DFT results

| Crystal | Symmetry | System | Method | Remark | Result | measured |
|---|---|---|---|---|---|---|
| tetragonal ZrAl3 | - | - | PBE | doubtful: it includes the strain energy of another functional's geometry | enthalpy of formation -0.49 eV per atom | formation enthalpy -196 kJ/mol (Knudsen effusion) |
| thortveitite-type In2Ge2O7 | C2/m | Si substituting for In, 1 in 6 | PBE | - | doped-site bond distance d_avg, averaged over the 6 nearest neighbours 1.837 Å; ΔV_atom/V_atom -4.067 % | - |
| ordered Hf0.4Zr0.6S2 | - | 2D slab | PBE | - | E_vac − E_CBM 5.24 eV | - |
| C6 Nb1 Ta2 Ti2 V1 | No. 38 | - | r2SCAN | - | average volume per atom 10.6 Å^3/atom | - |
| ordered Hf0.5Zr0.5O2 | No. 59 | (100) surface, film thickness 3.5 Å | BLYP | doubtful: it includes the strain energy of another functional's geometry | surface energy per unit area 0.72 J/m2 | - |
| Hf4 Pt1 S8 Se2 | - | 2D slab | MACE-MPA-0 (machine-learned potential) | - | enthalpy of formation -1.24 eV per atom | - |
| Al1 Ga1 O3 | No. 161 | germanium incorporated on the aluminum sublattice, 1/8 substitution | PBE | doubtful: it includes the strain energy of another functional's geometry | substitution energy 5.58 eV | - |
| rock-salt PbSe | Fm-3m | (110) surface, 10.7 Å film | LDA | - | average distance from each atom to its closest neighbor 2.913 Å; geometric slab thickness excluding atomic radii 8.389 Å; minimum interatomic distance 2.877 Å | - |
| zinc blende ZnS | - | (110) surface, film thickness 15.2 Å | HSE06 | - | calculated Eg (direct) 3.603 eV | bulk ZnS (zinc blende, F-43m): band gap 3.7 eV |
| Bi3 Sb1 Se1 Te5 | No. 8 | (010) surface, film thickness 8.6 Å | HSE06+D3(BJ) | - | calculated Eg 1.46 eV | - |
| 4H-SiC | - | boron incorporated on the carbon sublattice (site 1 of 2), (0001)-oriented, in-plane biaxial strain of -1.6%, 1 of 16 sites doped | PBEsol | - | unit-cell edge length a 3.030 Å; cell length c 10.21 Å; doped-site bond distance d_avg, averaged over the 4 nearest neighbours 1.929 Å; ΔV_atom/V_atom 0.969 % | - |
| C1 Ge1 Si2 | No. 156 | gallium incorporated on the silicon sublattice (3-fold site), 1/18 substitution | PBEsol | - | electronic DOS in a window of about ±0.4 eV centered on the Fermi energy 0.195 states/eV per atom | - |
| rock salt MgS | No. 225 | (001) surface, film thickness 7.8 Å | PBEsol | - | IP 5.58 eV | - |
| N2 Ta1 W1 | No. 156 | (11-20) surface, film thickness 7.6 Å | r2SCAN | - | electronic DOS in a window of about ±0.2 eV centered on the Fermi energy 0.361 states/eV per atom | - |
| Al2 Ga1 Sb3 | No. 156 | (11-20) surface, film thickness 8.7 Å | r2SCAN | - | IP 4.97 eV | - |
| MnCoSeTe | P3m1 | (11-20) surface, 8.0 Å film | LDA | doubtful | electronic DOS in a window of about ±0.2 eV centered on the Fermi energy 0.938 states/eV per atom; spin polarisation of the electronic states near the Fermi level -3.59 %; largest local spin magnetic moment μ_spin 3.934 Bohr magnetons | - |
| ordered W0.5Mo0.5SSe | No. 164 | iron incorporated on the tungsten sublattice, 1/6 substitution | vdW-DF-C09 | doubtful: the moment doesn't fit the electron count, so bands are partly filled on this k-mesh | total spin moment per cell 2.12 Bohr magnetons; largest local spin magnetic moment μ_spin 1.883 Bohr magnetons | - |
| ordered Sc0.5Al0.5N | No. 59 | - | PBEsol | - | density 4.227 g cm⁻³; average distance from each atom to its closest neighbor 2.074 Å; unit-cell edge length a 3.004 Å; b 4.361 Å; cell length c 5.994 Å; mean Al–neighbor distance (6 nearest neighbors) 2.095 Å | - |
| ordered CdIn0.5Ga1.5S4 | No. 5 | - | PBEsol | - | enthalpy of formation -0.65 eV per atom | - |
| HfTiGa4 | I-4m2 | Si substituting for Ga (next to 6 Ga, 2 Hf and 4 Ti), 1 in 16 | PBE | doubtful: it includes the strain energy of another functional's geometry | substitution energy 0.21 eV | - |
| CdZnSSe | P3m1 | (11-20) surface, 6.2 Å film | PBE0@PBE | - | E_vac − E_CBM 3.39 eV | - |
| Si6 Ta2 Zr1 | No. 21 | neutral silicon-site vacancy (10-fold site), 36-site supercell, all Δμ = 0 relative to the elemental phases | PET-OMat-S (machine-learned potential) | - | energy of formation 1.92 eV | - |
| C1 N1 Nb1 Ta1 | No. 156 | neutral nitrogen self-interstitial, simulation box of 36 atoms | r2SCAN | - | electronic DOS in a window of about ±0.4 eV centered on the Fermi energy 0.384 states/eV per atom | - |
| Ga1 Te1 | No. 160 | 2D slab, 2-layer-thick film | rSCAN | - | E_vac − E_CBM 3.92 eV | - |